Relaxed structures from a DFT study of Co on Y's site in Y3Al5O12 (Ia-3d)

They can include metastable forms and reference structures, such as a clean host or a free molecule. Learned potentials proposed many of the starting structures, and made any amorphous part.

A periodic cell (Al40CoO96Y23, charge +1, atomic moments summing to 4.7 μB), relaxed in r2SCAN:
160
Lattice="0 0 -12.0104 0 12.0104 0 12.0104 0 0" pbc="T T T"
Y 2.971 1.479 -12.006
Al 9.004 1.496 -11.99
Al 3.003 4.492 -11.999
Y 9.01 4.502 -12.006
Al 6.006 6.001 -12.008
Al 0.036 11.986 -12.004
Al 5.992 12.006 -12.002
O 0.6 7.78 -11.662
O 5.377 1.775 -11.613
O 6.614 4.209 -11.631
O 11.401 10.22 -11.649
O 1.783 11.609 -11.502
O 7.781 0.361 -11.391
O 4.221 5.623 -11.395
O 10.224 6.372 -11.409
O 9.641 2.615 -10.779
O 2.389 3.362 -10.772
O 8.414 8.646 -10.797
O 3.608 9.374 -10.795
Y 0.028 3.012 -10.514
Al 6.019 2.989 -10.502
Y 6.002 9.008 -10.513
Al 11.994 8.992 -10.537
O 11.816 0.608 -10.15
O 0.373 5.395 -10.226
O 6.371 6.617 -10.211
O 5.585 11.408 -10.203
O 3.222 1.191 -9.552
O 8.652 4.786 -9.605
O 2.647 7.207 -9.614
O 9.431 10.812 -9.608
O 7.238 2.389 -9.367
O 4.788 3.574 -9.375
O 10.795 8.394 -9.383
O 1.216 9.519 -9.412
Al 4.432 0.009 -9.007
Y 7.509 -0.001 -9.008
Al 10.586 0.003 -9.007
Al 3.015 3.015 -8.993
Al 9.029 2.994 -9.002
Al 1.502 6.004 -9.014
Y 4.509 6.005 -9.008
Al 7.516 6.006 -9.005
Y 10.515 6.016 -9.012
Al 2.963 9.015 -9.035
Al 9.022 9.015 -9.013
Co 1.52 0.264 -8.704
O 1.228 2.311 -8.569
O 10.829 3.604 -8.644
O 4.764 8.485 -8.638
O 7.234 9.626 -8.646
O 9.426 1.202 -8.402
O 2.618 4.773 -8.408
O 8.643 7.227 -8.399
O 3.161 10.909 -8.407
O 5.591 0.605 -7.804
O 6.378 5.396 -7.796
O 0.38 6.618 -7.798
O 11.814 11.483 -7.831
Y 6.018 3.016 -7.499
Al 11.991 3 -7.475
Y 0.032 9.008 -7.531
Al 6.009 9.031 -7.512
O 3.62 2.655 -7.215
O 8.423 3.368 -7.219
O 2.405 8.655 -7.227
O 9.641 9.406 -7.234
O 1.78 0.44 -6.671
O 10.231 5.639 -6.615
O 4.222 6.381 -6.628
O 7.778 11.651 -6.619
O 11.395 1.792 -6.35
O 0.612 4.219 -6.375
O 6.605 7.807 -6.386
O 5.37 10.241 -6.394
Al 5.988 0.006 -6.012
Al 12.001 0.018 -5.989
Al 3.031 1.536 -5.998
Y 8.999 1.509 -5.993
Y 3.009 4.52 -5.988
Al 9.015 4.511 -6.002
Al 0.006 6.015 -6.01
Al 6.01 6.013 -6.006
Al 3.01 7.513 -6.018
Y 9.017 7.515 -6.011
Y 2.978 10.507 -5.987
Al 8.997 10.516 -6.019
O 11.415 7.806 -5.653
O 0.611 10.247 -5.65
O 6.594 1.79 -5.64
O 5.402 4.226 -5.629
O 4.192 0.366 -5.398
O 7.797 5.646 -5.408
O 1.795 6.382 -5.408
O 10.229 11.643 -5.439
O 2.394 2.637 -4.786
O 9.612 3.379 -4.783
O 3.609 8.647 -4.801
O 8.401 9.387 -4.8
Al 6.002 3.007 -4.496
Y 12.006 3.021 -4.49
Al 0 9.02 -4.517
Y 6.005 9.012 -4.506
O 0.384 0.6 -4.23
O 11.646 5.405 -4.226
O 5.636 6.614 -4.22
O 6.364 11.412 -4.222
O 8.638 1.212 -3.613
O 3.37 4.785 -3.603
O 9.379 7.223 -3.615
O 2.631 10.793 -3.614
O 4.785 2.396 -3.369
O 7.219 3.603 -3.362
O 1.213 8.408 -3.387
O 10.793 9.624 -3.387
Al 7.499 0.002 -3.002
Y 10.505 0.002 -3
Al 2.999 3 -2.992
Al 9.005 3.003 -2.996
Y 1.503 6.007 -3.002
Al 4.507 6.001 -3.003
Y 7.508 6.007 -3.001
Al 10.509 6.006 -3.01
Al 3.004 9.001 -3.007
Al 9.008 9.01 -3.008
Al 1.502 12.006 -3.001
Y 4.501 12.008 -2.989
O 10.792 2.384 -2.629
O 1.209 3.604 -2.628
O 7.222 8.409 -2.637
O 4.79 9.61 -2.637
O 2.626 1.211 -2.392
O 9.38 4.79 -2.395
O 3.371 7.215 -2.407
O 8.643 10.806 -2.393
O 6.373 0.609 -1.78
O 5.636 5.394 -1.785
O 11.644 6.601 -1.794
O 0.357 11.402 -1.801
Y 5.998 2.998 -1.492
Al 12.005 2.994 -1.498
Y 0 9 -1.516
Al 6.003 9.004 -1.501
O 8.409 2.624 -1.202
O 3.6 3.356 -1.201
O 9.616 8.638 -1.222
O 2.404 9.357 -1.228
O 1.791 5.622 -0.602
O 7.792 6.371 -0.599
O 4.218 11.636 -0.611
O 10.246 0.371 -0.537
O 0.602 1.784 -0.362
O 11.406 4.207 -0.361
O 5.397 7.787 -0.369
O 6.6 10.223 -0.362
Al 0 6 -0.008
Y 3.003 7.492 -0.008
Al 9.011 7.507 -0.004
Al 3.016 10.484 -0.016
Y 9.013 10.505 -0.002

A periodic cell (Al40CoO96Y23, charge +3, atomic moments summing to 4.6 μB), relaxed in r2SCAN:
160
Lattice="0 0 -12.0104 0 12.0104 0 12.0104 0 0" pbc="T T T"
Al 8.995 1.499 -11.979
Al 3.008 4.474 -11.984
Y 9.004 4.503 -11.999
Al 0.003 6.007 -12.002
Al 6.012 5.989 -12.007
Al 9.019 7.502 -12.007
Al 5.993 12.005 -12.003
O 5.34 1.764 -11.604
O 6.613 4.196 -11.628
O 0.613 7.79 -11.637
O 11.417 10.247 -11.627
O 1.755 11.539 -11.639
O 7.771 0.364 -11.391
O 4.228 5.601 -11.382
O 10.232 6.37 -11.395
O 9.661 2.598 -10.765
O 2.409 3.314 -10.758
O 8.426 8.645 -10.789
O 3.631 9.352 -10.789
Al 6.01 2.978 -10.504
Y 0.017 3.077 -10.498
Al 0.028 9.023 -10.516
Y 6.022 8.983 -10.515
O 0.378 5.386 -10.211
O 6.377 6.612 -10.214
O 5.567 11.434 -10.216
O 11.961 0.612 -9.967
O 8.645 4.792 -9.609
O 2.648 7.189 -9.615
O 9.427 10.827 -9.62
O 3.004 1.018 -9.418
O 7.235 2.391 -9.37
O 4.765 3.519 -9.372
O 10.83 8.424 -9.371
O 1.279 9.56 -9.385
Y 7.487 0.008 -9.013
Al 10.531 0.015 -8.991
Al 2.993 3.045 -8.969
Al 9.01 3.011 -8.998
Al 1.499 6.005 -8.995
Y 4.519 5.981 -9.005
Al 7.518 6.012 -9.001
Y 10.505 6.029 -9.006
Al 2.999 8.933 -9.025
Al 9.033 9.023 -9.01
Al 4.435 12.006 -8.996
Co 1.23 0.524 -8.599
O 10.792 3.633 -8.634
O 4.795 8.403 -8.634
O 7.235 9.632 -8.649
O 1.202 2.479 -8.515
O 9.407 1.217 -8.394
O 2.624 4.787 -8.394
O 8.649 7.239 -8.397
O 3.493 10.652 -8.303
O 5.576 0.624 -7.807
O 6.379 5.391 -7.796
O 0.373 6.621 -7.785
O 11.762 11.521 -7.797
Y 6.023 3.02 -7.497
Y 0.057 8.971 -7.518
Al 6.026 9.009 -7.515
Al 11.93 3.081 -7.433
O 3.609 2.652 -7.227
O 8.41 3.373 -7.207
O 2.394 8.61 -7.207
O 9.656 9.428 -7.236
O 1.795 0.428 -6.818
O 10.228 5.643 -6.597
O 4.225 6.365 -6.616
O 7.764 11.651 -6.624
O 6.615 7.804 -6.372
O 5.364 10.235 -6.414
O 11.412 1.798 -6.347
O 0.597 4.25 -6.332
Al 5.979 0.009 -6.019
Al 3.032 1.533 -6.021
Y 8.969 1.519 -5.988
Y 3.005 4.516 -5.972
Al 9.009 4.516 -5.988
Al 0 6.025 -5.98
Al 6.009 6.005 -5.997
Al 3.015 7.485 -5.995
Y 9.016 7.515 -6.002
Al 8.982 10.518 -6.019
Al 11.954 0.02 -5.947
Y 2.972 10.456 -5.947
O 0.605 10.27 -5.653
O 6.578 1.781 -5.638
O 5.396 4.217 -5.628
O 11.419 7.817 -5.64
O 4.155 0.339 -5.417
O 7.792 5.647 -5.394
O 1.795 6.372 -5.379
O 10.209 11.653 -5.427
O 2.378 2.606 -4.796
O 9.611 3.374 -4.774
O 3.617 8.633 -4.792
O 8.403 9.391 -4.794
Al 5.992 3.001 -4.492
Y 11.992 3.035 -4.467
Al 0 9.033 -4.506
Y 6.014 8.996 -4.493
O 0.394 0.591 -4.237
O 11.64 5.408 -4.199
O 5.632 6.608 -4.213
O 6.352 11.406 -4.232
O 8.629 1.205 -3.614
O 3.365 4.764 -3.601
O 9.386 7.229 -3.603
O 2.635 10.78 -3.612
O 4.774 2.38 -3.37
O 7.215 3.59 -3.361
O 1.21 8.409 -3.381
O 10.799 9.646 -3.373
Y 10.48 0.008 -3.008
Al 2.995 2.99 -2.995
Al 8.998 3.004 -2.985
Y 1.5 5.993 -2.99
Al 4.507 5.981 -3
Y 7.507 6.003 -2.995
Al 10.506 6.009 -2.986
Al 3.01 8.977 -3
Al 9.01 9.008 -3.001
Al 1.52 12.003 -3.021
Y 4.507 11.999 -2.995
Al 7.487 12.005 -3.004
O 10.787 2.361 -2.614
O 1.204 3.579 -2.612
O 7.226 8.409 -2.634
O 4.789 9.602 -2.629
O 2.621 1.203 -2.377
O 9.38 4.784 -2.384
O 3.369 7.194 -2.404
O 8.641 10.811 -2.385
O 6.364 0.601 -1.779
O 5.636 5.377 -1.78
O 11.648 6.607 -1.772
O 0.384 11.4 -1.803
Y 5.999 2.994 -1.494
Al 11.995 2.978 -1.48
Al 6.005 8.993 -1.498
Y 12.008 8.963 -1.504
O 8.405 2.619 -1.196
O 3.59 3.343 -1.198
O 9.624 8.64 -1.214
O 2.414 9.325 -1.233
O 1.79 5.604 -0.579
O 7.798 6.368 -0.593
O 4.211 11.635 -0.617
O 10.246 0.367 -0.508
O 11.411 4.206 -0.352
O 5.399 7.773 -0.37
O 6.594 10.216 -0.355
O 0.568 1.756 -0.315
Al 12.006 11.973 -0.062
Y 2.975 1.484 -0.038
Y 3.014 7.459 -0.007
Al 3.079 10.425 -0.046
Y 8.99 10.496 0.001

A periodic cell (Al40CoO96Y23, charge +3, atomic moments summing to 4.6 μB), relaxed in r2SCAN:
160
Lattice="0 0 -12.0104 0 12.0104 0 12.0104 0 0" pbc="T T T"
Al 9.002 1.495 -11.989
Al 3.018 4.482 -11.988
Y 9.016 4.495 -12.005
Al 0.008 5.996 -12
O 11.402 10.226 -11.666
O 5.352 1.756 -11.61
O 6.608 4.197 -11.629
O 0.625 7.798 -11.618
O 1.799 11.514 -11.493
O 7.777 0.361 -11.403
O 4.227 5.616 -11.372
O 10.24 6.372 -11.391
O 9.672 2.595 -10.775
O 2.434 3.318 -10.766
O 8.436 8.639 -10.793
O 3.603 9.35 -10.81
Y 0.029 3.036 -10.494
Al 6.017 2.971 -10.51
Y 6.046 8.988 -10.531
Al 11.981 9.023 -10.546
O 0.383 5.379 -10.214
O 6.386 6.616 -10.217
O 5.607 11.395 -10.229
O 12.003 0.407 -10.04
O 3.051 0.95 -9.631
O 8.65 4.781 -9.612
O 2.609 7.241 -9.604
O 9.436 10.809 -9.637
Co 1.775 11.597 -9.543
O 7.241 2.382 -9.375
O 4.765 3.509 -9.377
O 10.858 8.42 -9.35
O 1.207 9.82 -9.442
Y 7.526 0.004 -9.021
Al 9.021 2.995 -9.006
Al 3 3.073 -8.97
Al 1.485 6.023 -9.003
Y 4.534 6.011 -9.017
Al 7.527 6.006 -9.006
Y 10.509 5.996 -8.999
Al 3.062 8.949 -9.031
Al 9.034 9.021 -9.021
Al 4.482 11.99 -9.027
Al 10.579 11.999 -9.011
O 4.806 8.429 -8.654
O 7.251 9.625 -8.652
O 10.803 3.62 -8.634
O 1.244 2.619 -8.545
O 3.251 10.797 -8.522
O 9.446 1.207 -8.436
O 2.625 4.812 -8.399
O 8.663 7.234 -8.407
O 5.585 0.61 -7.828
O 6.374 5.388 -7.812
O 0.369 6.615 -7.78
O 11.521 11.307 -7.656
Y 6.022 3.002 -7.498
Y 0.031 8.949 -7.458
Al 6.032 9.021 -7.519
Al 11.941 3.045 -7.429
O 2.398 8.655 -7.271
O 3.593 2.62 -7.248
O 8.419 3.357 -7.217
O 9.65 9.418 -7.237
O 1.722 0.378 -6.56
O 10.225 5.631 -6.602
O 4.218 6.377 -6.645
O 7.779 11.652 -6.634
O 11.383 1.781 -6.353
O 6.612 7.796 -6.391
O 5.358 10.238 -6.429
O 0.591 4.234 -6.327
Al 5.98 0.001 -6.024
Al 2.975 1.51 -6.022
Y 8.992 1.508 -5.984
Y 3.006 4.508 -5.965
Al 9.009 4.5 -5.994
Al 6.004 6.003 -6.009
Al 12.005 6.001 -5.978
Al 3.004 7.508 -6.033
Y 9 7.496 -5.997
Y 2.947 10.52 -5.971
Al 8.987 10.518 -6.01
Al 0.002 0.018 -5.934
O 6.586 1.78 -5.647
O 5.39 4.215 -5.642
O 11.397 7.794 -5.634
O 0.608 10.211 -5.613
O 4.183 0.363 -5.425
O 7.788 5.636 -5.41
O 1.793 6.384 -5.41
O 10.219 11.637 -5.404
O 2.389 2.63 -4.79
O 9.614 3.372 -4.773
O 3.595 8.643 -4.818
O 8.398 9.375 -4.805
Al 5.994 2.999 -4.503
Y 11.998 3.01 -4.461
Y 5.998 9.004 -4.516
Al 11.999 8.998 -4.487
O 0.355 0.607 -4.19
O 11.645 5.406 -4.195
O 5.629 6.605 -4.229
O 6.364 11.4 -4.241
O 8.637 1.205 -3.613
O 3.365 4.775 -3.608
O 9.381 7.215 -3.61
O 2.63 10.787 -3.621
O 4.78 2.387 -3.371
O 7.215 3.595 -3.369
O 1.207 8.382 -3.374
O 10.788 9.619 -3.366
Al 2.999 2.995 -3.007
Al 9.001 2.998 -2.989
Y 1.503 5.991 -2.994
Al 4.508 5.988 -3.01
Y 7.506 5.996 -3.005
Al 10.506 6.002 -2.982
Al 3.003 8.982 -3.026
Al 9.005 8.999 -3.007
Al 1.504 11.996 -3.005
Y 4.508 12.009 -3.029
Al 7.495 12.004 -3.014
Y 10.495 12.008 -2.981
O 10.785 2.373 -2.601
O 1.212 3.58 -2.606
O 7.221 8.396 -2.649
O 4.785 9.6 -2.644
O 2.624 1.203 -2.386
O 9.377 4.782 -2.378
O 3.374 7.201 -2.41
O 8.634 10.798 -2.392
O 6.368 0.601 -1.793
O 5.633 5.385 -1.784
O 11.648 6.602 -1.765
O 0.378 11.396 -1.788
Y 6.01 2.991 -1.503
Al 12.004 2.975 -1.475
Al 6.005 8.99 -1.517
Y 12.008 8.974 -1.518
O 2.407 9.333 -1.252
O 8.4 2.62 -1.196
O 3.602 3.353 -1.206
O 9.617 8.629 -1.219
O 1.799 5.614 -0.58
O 7.799 6.363 -0.592
O 4.221 11.637 -0.634
O 10.246 0.363 -0.522
O 5.402 7.776 -0.375
O 6.603 10.209 -0.375
O 0.595 1.749 -0.316
O 11.423 4.199 -0.342
Y 2.985 1.49 -0.077
Al 3.084 10.434 -0.084
Al 6.015 5.987 -0.004
Y 3.02 7.469 -0.036
Al 9.022 7.494 -0.003
Y 8.99 10.498 -0.022
Al 0.006 11.971 -0.043
Al 6.003 12 -0.013

A periodic cell (Al20CoO48Y11, charge +4), relaxed in HSE06 with forces of up to 0.16 eV/Å left:
80
Lattice="6.0052 6.0052 -6.0052 6.0052 6.0052 6.0052 6.0052 -6.0052 -6.0052" pbc="T T T"
O 11.999 0.657 -10.011
Al 9.017 -2.974 -8.979
Al 10.588 0.014 -9.036
Al 9.019 2.954 -9.011
Al 14.983 3.023 -8.973
O 13.163 2.387 -8.495
O 9.415 1.184 -8.439
Al 11.899 3.036 -7.446
O 8.422 3.298 -7.239
O 7.763 -0.408 -6.615
O 6.614 -4.229 -6.361
O 11.368 1.781 -6.335
O 12.592 4.211 -6.333
Y 8.989 1.445 -6.053
Al 8.979 -1.545 -5.996
Al 11.963 -0.003 -5.998
Al 9.024 4.429 -6.027
Y 14.985 4.542 -6.023
Al 11.984 5.982 -5.989
O 6.567 1.749 -5.687
O 7.769 5.554 -5.591
O 10.222 -0.415 -5.426
O 13.775 6.39 -5.42
O 8.387 -2.688 -4.766
O 14.481 2.644 -4.801
Al 5.588 2.793 -4.763
O 9.514 3.299 -4.744
Y 6.032 -2.99 -4.499
Y 12.1 2.961 -4.509
O 12.441 0.573 -4.291
O 6.334 -0.633 -4.225
O 11.556 5.413 -4.205
O 8.617 1.152 -3.615
O 15.458 4.799 -3.613
O 9.018 7.12 -3.393
O 13.232 8.38 -3.395
O 4.882 2.423 -3.282
Y 10.524 -0.13 -3.074
Al 10.446 6.111 -3.055
Al 7.466 -0.043 -3.002
Al 9.236 2.714 -3.008
O 7.882 4.871 -2.976
Y 13.518 5.992 -3.014
Y 4.495 -0.064 -2.946
O 4.777 -2.394 -2.657
O 10.909 2.313 -2.65
O 9.168 4.678 -2.677
O 13.252 3.618 -2.643
Co 7.325 6.512 -2.635
O 8.62 -1.232 -2.402
O 2.652 1.216 -2.405
O 6.366 0.61 -1.776
O 5.81 5.553 -1.827
O 11.563 6.584 -1.81
Y 12.067 9.011 -1.578
Al 12.059 2.997 -1.494
Y 5.99 2.905 -1.413
O 8.435 2.663 -1.317
O 3.636 3.361 -1.204
O 9.662 8.686 -1.219
O 7.882 6.427 -0.844
O 4.21 -0.402 -0.599
O 10.256 0.371 -0.547
O 11.317 4.201 -0.424
Al 9.036 7.545 -0.058
Y 2.925 1.452 -0.042
Al 9.003 1.498 -0.03
Al 11.978 5.953 -0.035
Y 8.971 4.487 0.163
O 6.622 4.205 0.337
O 5.341 1.776 0.388
O 11.4 10.236 0.354
O 10.181 6.395 0.626
O 9.622 2.61 1.193
Al 6.013 2.983 1.489
O 8.638 4.763 2.388
O 4.769 3.535 2.606
Al 7.531 6.009 2.975
O 6.356 5.372 4.137
Al 6.052 5.971 5.902

A periodic cell (Al20CoO48Y11, charge +4), relaxed in HSE06 with forces of up to 0.24 eV/Å left:
80
Lattice="6.0052 6.0052 -6.0052 6.0052 6.0052 6.0052 6.0052 -6.0052 -6.0052" pbc="T T T"
O 11.952 0.698 -10.011
Al 9.016 -2.976 -8.977
Al 10.575 0.028 -9.044
Al 9.013 2.957 -9.009
Al 14.994 3.03 -8.975
O 13.166 2.394 -8.506
O 9.402 1.185 -8.427
Al 11.891 3.038 -7.441
O 8.424 3.304 -7.236
O 7.762 -0.41 -6.615
O 6.616 -4.22 -6.362
O 11.37 1.778 -6.341
O 12.593 4.209 -6.335
Al 8.982 -1.547 -5.998
Al 11.97 0.001 -5.998
Y 8.988 1.451 -6.048
Al 9.008 4.439 -6.014
Y 14.991 4.539 -6.022
Al 11.981 5.977 -5.987
O 6.568 1.75 -5.69
O 7.779 5.571 -5.555
O 10.227 -0.413 -5.441
O 13.775 6.384 -5.415
O 8.387 -2.686 -4.764
O 14.482 2.644 -4.801
Al 5.59 2.792 -4.763
O 9.519 3.291 -4.741
Y 6.014 -2.971 -4.521
Y 12.1 2.954 -4.511
O 12.441 0.571 -4.292
O 6.331 -0.63 -4.227
O 11.553 5.41 -4.2
O 8.621 1.142 -3.618
O 15.456 4.801 -3.61
O 9.012 7.125 -3.4
O 13.227 8.382 -3.394
O 4.88 2.418 -3.285
Y 10.531 -0.13 -3.073
Al 10.453 6.127 -3.06
Al 7.467 -0.047 -3.006
Al 9.237 2.696 -3.008
O 7.921 4.791 -2.974
Y 13.517 5.988 -3.011
Y 4.491 -0.063 -2.945
O 4.778 -2.398 -2.658
O 10.911 2.298 -2.654
Co 7.324 6.551 -2.65
O 13.249 3.62 -2.648
O 9.197 4.655 -2.65
O 8.618 -1.237 -2.401
O 2.65 1.214 -2.409
O 5.836 5.567 -1.857
O 6.368 0.601 -1.777
O 11.563 6.595 -1.814
Y 12.079 9.033 -1.571
Al 12.057 2.995 -1.5
Y 5.99 2.877 -1.415
O 8.433 2.648 -1.315
O 3.643 3.364 -1.209
O 9.666 8.69 -1.219
O 7.859 6.428 -0.832
O 4.216 -0.413 -0.601
O 10.261 0.365 -0.541
O 11.314 4.204 -0.434
Al 9.029 7.547 -0.063
Y 2.921 1.44 -0.046
Al 9.006 1.491 -0.028
Al 11.976 5.957 -0.038
Y 8.972 4.487 0.16
O 6.619 4.205 0.323
O 5.343 1.771 0.398
O 11.398 10.238 0.364
O 10.18 6.401 0.619
O 9.612 2.61 1.195
Al 6.014 2.989 1.487
O 8.635 4.765 2.387
O 4.769 3.535 2.607
Al 7.524 6.007 2.983
O 6.349 5.377 4.146
Al 6.069 5.977 5.932

A periodic cell (Al20CoO48Y11, charge +3, net moment 5 μB), relaxed in HSE06:
80
Lattice="6.0052 6.0052 -6.0052 6.0052 6.0052 6.0052 6.0052 -6.0052 -6.0052" pbc="T T T"
O 11.979 0.589 -9.975
Al 10.528 0 -9.028
Al 9.022 2.983 -9.017
O 13.215 2.474 -8.55
O 9.405 1.192 -8.428
Al 11.941 3.065 -7.453
O 8.44 3.323 -7.242
O 7.775 -0.38 -6.619
O 11.422 1.785 -6.36
O 6.574 -4.239 -6.327
O 12.587 4.241 -6.332
Al 9.141 4.413 -6.072
Al 8.991 -1.515 -6.015
Y 8.975 1.471 -6.015
Y 14.991 4.502 -6
Al 11.968 0.012 -5.947
O 6.588 1.789 -5.662
O 7.76 5.533 -5.69
O 10.221 -0.384 -5.433
O 13.788 6.365 -5.384
O 8.421 -2.677 -4.784
O 14.415 2.618 -4.823
O 9.639 3.345 -4.793
Y 6.034 -2.918 -4.509
Al 6.034 3.024 -4.512
Y 12.016 3.008 -4.487
O 6.363 -0.612 -4.237
O 12.405 0.586 -4.238
O 11.582 5.444 -4.213
O 8.662 1.159 -3.64
O 15.422 4.802 -3.63
O 8.998 6.996 -3.451
O 4.813 2.406 -3.382
O 7.279 3.542 -3.376
O 13.233 8.415 -3.39
Al 9.004 -2.95 -2.983
Y 4.511 0.026 -3.023
Al 7.494 -0.006 -3.013
Y 10.502 -0.016 -3.026
Al 8.98 2.9 -3.034
Al 3.026 3.009 -3.026
Al 10.454 6.036 -3.013
Y 13.496 6.007 -3.016
O 4.795 -2.377 -2.645
O 10.792 2.37 -2.633
O 13.227 3.596 -2.643
Co 7.251 6.533 -2.61
O 8.639 -1.203 -2.399
O 2.641 1.225 -2.393
O 9.523 4.646 -2.307
O 6.374 0.61 -1.797
O 5.758 5.518 -1.812
O 11.596 6.633 -1.816
Y 6.079 2.939 -1.537
Al 12.012 2.98 -1.503
Y 12.025 8.987 -1.512
O 8.408 2.605 -1.196
O 3.634 3.397 -1.234
O 9.631 8.663 -1.245
O 7.814 6.416 -0.838
O 4.216 -0.346 -0.622
O 10.232 0.357 -0.544
O 11.378 4.214 -0.402
Al 11.965 -0.023 -0.091
Y 3.007 1.53 -0.088
Al 6.001 0.019 0.012
Al 8.999 1.484 0.021
Al 11.99 6.016 -0.03
Al 9.055 7.535 -0.043
Y 8.986 4.444 0.076
O 6.613 4.246 0.33
O 5.36 1.796 0.378
O 11.418 10.254 0.371
O 10.168 6.337 0.574
O 9.672 2.597 1.222
Al 6.012 3.012 1.48
O 8.655 4.785 2.379
O 4.776 3.562 2.619
Al 7.541 6.009 2.978
O 6.41 5.403 4.202

A periodic cell (Al20CoO48Y11, charge +2, net moment 4 μB), relaxed in HSE06 with forces of up to 0.14 eV/Å left:
80
Lattice="6.0052 6.0052 -6.0052 6.0052 6.0052 6.0052 6.0052 -6.0052 -6.0052" pbc="T T T"
O 11.956 0.657 -9.914
Al 10.523 0.009 -9.014
Al 9.013 2.987 -9.009
O 13.215 2.501 -8.537
O 9.388 1.192 -8.419
Al 11.929 3.085 -7.454
O 8.42 3.328 -7.244
O 7.775 -0.391 -6.617
O 6.57 -4.218 -6.352
O 11.413 1.792 -6.377
O 12.602 4.241 -6.331
Al 8.995 -1.53 -6.02
Al 11.977 0.019 -5.958
Y 8.978 1.486 -6.02
Al 9.025 4.482 -6.041
Y 15.03 4.509 -5.988
O 6.592 1.78 -5.661
O 7.806 5.635 -5.634
O 10.227 -0.388 -5.448
O 13.802 6.361 -5.389
O 8.412 -2.679 -4.782
O 14.42 2.626 -4.814
O 9.614 3.35 -4.807
Y 6.035 -2.929 -4.515
Al 6.044 3.015 -4.509
Y 12.001 3.019 -4.499
O 12.409 0.607 -4.263
O 6.358 -0.616 -4.235
O 11.58 5.442 -4.206
O 8.659 1.153 -3.649
O 15.43 4.804 -3.624
O 4.81 2.396 -3.387
O 9.03 7.052 -3.377
O 13.232 8.406 -3.398
O 7.263 3.505 -3.344
Al 9.009 -2.964 -2.977
Y 4.499 0.011 -3.004
Al 7.498 -0.011 -3.018
Y 10.505 -0.034 -3.046
Al 8.971 2.896 -3.046
Al 3.024 3 -3.019
Al 10.455 6.044 -3.006
Y 13.494 6 -3.017
O 4.789 -2.377 -2.658
O 13.222 3.604 -2.654
O 10.785 2.381 -2.647
Co 7.259 6.566 -2.614
O 8.646 -1.204 -2.4
O 2.627 1.212 -2.406
O 9.515 4.647 -2.318
O 6.38 0.606 -1.802
O 5.761 5.511 -1.814
O 11.604 6.628 -1.812
Y 6.069 2.922 -1.529
Al 12.006 2.989 -1.516
Y 12.028 8.998 -1.517
O 8.429 2.595 -1.189
O 3.635 3.389 -1.244
O 9.642 8.679 -1.221
O 7.81 6.421 -0.817
O 4.239 -0.38 -0.635
O 10.282 0.347 -0.516
O 11.368 4.218 -0.409
Y 2.958 1.461 -0.058
Al 5.992 0.007 0.007
Al 9.034 1.47 0.021
Al 11.99 6.014 -0.027
Al 9.051 7.539 -0.035
Y 8.979 4.441 0.073
O 6.608 4.239 0.331
O 5.368 1.779 0.375
O 11.457 10.245 0.37
O 10.168 6.337 0.572
O 9.669 2.6 1.229
Al 6.008 2.997 1.474
O 8.646 4.78 2.368
O 4.767 3.537 2.606
Al 7.521 5.998 2.966
O 6.339 5.37 4.11
Al 6.1 5.94 5.867

A periodic cell (Al20CoO48Y11, charge +1, net moment 5 μB), relaxed in HSE06 with forces of up to 0.14 eV/Å left:
80
Lattice="6.0052 6.0052 -6.0052 6.0052 6.0052 6.0052 6.0052 -6.0052 -6.0052" pbc="T T T"
O 11.806 0.593 -10.222
Al 10.622 0.005 -9.044
Al 9.036 2.968 -9.028
O 13.229 2.317 -8.566
O 9.438 1.184 -8.433
Al 11.995 2.987 -7.478
O 8.446 3.304 -7.253
O 7.792 -0.37 -6.62
O 6.594 -4.213 -6.391
O 12.6 4.213 -6.361
O 11.389 1.794 -6.327
Al 9.117 4.423 -6.1
Al 9 -1.505 -6.008
Al 12.008 0.01 -5.97
Y 9.001 1.472 -6.001
Y 14.999 4.499 -6.011
O 6.588 1.776 -5.677
O 7.734 5.532 -5.727
O 10.231 -0.384 -5.426
O 13.794 6.362 -5.395
O 8.395 -2.646 -4.792
O 14.417 2.658 -4.787
O 9.605 3.387 -4.792
Y 6.032 -3.033 -4.501
Al 5.98 2.987 -4.532
Y 12.006 3.026 -4.485
O 6.379 -0.609 -4.224
O 12.369 0.593 -4.179
O 11.598 5.405 -4.21
O 8.677 1.178 -3.62
O 15.441 4.806 -3.599
O 9.195 7.144 -3.623
O 4.781 2.387 -3.374
O 7.207 3.475 -3.411
O 13.232 8.391 -3.381
Y 4.524 0.009 -3.019
Al 7.508 -0.006 -3.011
Y 10.498 -0.001 -3.01
Al 3.022 3.021 -3.006
Al 8.943 3.016 -3.025
Al 10.428 6.004 -3.02
Y 13.527 6.004 -3.005
Al 9.001 8.998 -3.002
O 4.821 -2.41 -2.641
O 10.761 2.476 -2.636
O 13.231 3.619 -2.637
Co 7.577 6.274 -2.55
O 8.634 -1.233 -2.406
O 2.647 1.223 -2.39
O 9.145 4.929 -2.381
O 6.386 0.608 -1.793
O 5.844 5.515 -1.832
O 11.598 6.588 -1.817
Y 6.055 3.005 -1.539
Al 12.004 3.023 -1.505
Y 12.008 8.972 -1.513
O 8.402 2.648 -1.211
O 3.632 3.385 -1.212
O 9.62 8.627 -1.227
O 4.224 -0.353 -0.623
O 10.2 0.372 -0.618
O 7.795 6.439 -0.566
O 11.384 4.217 -0.366
Al 6.007 0.009 0.001
Al 11.916 0.018 0.014
Y 3.004 1.527 -0.044
Al 8.985 1.504 -0.004
Y 8.997 4.5 0.021
Al 11.999 5.994 -0.014
Al 9.051 7.536 0.029
O 11.364 10.211 0.342
O 5.386 1.791 0.361
O 6.615 4.226 0.359
O 10.216 6.363 0.615
O 9.63 2.619 1.202
Al 6.014 2.998 1.486
O 8.658 4.786 2.404
O 4.789 3.575 2.63
Al 7.537 6.009 3.008
O 6.424 5.395 4.255
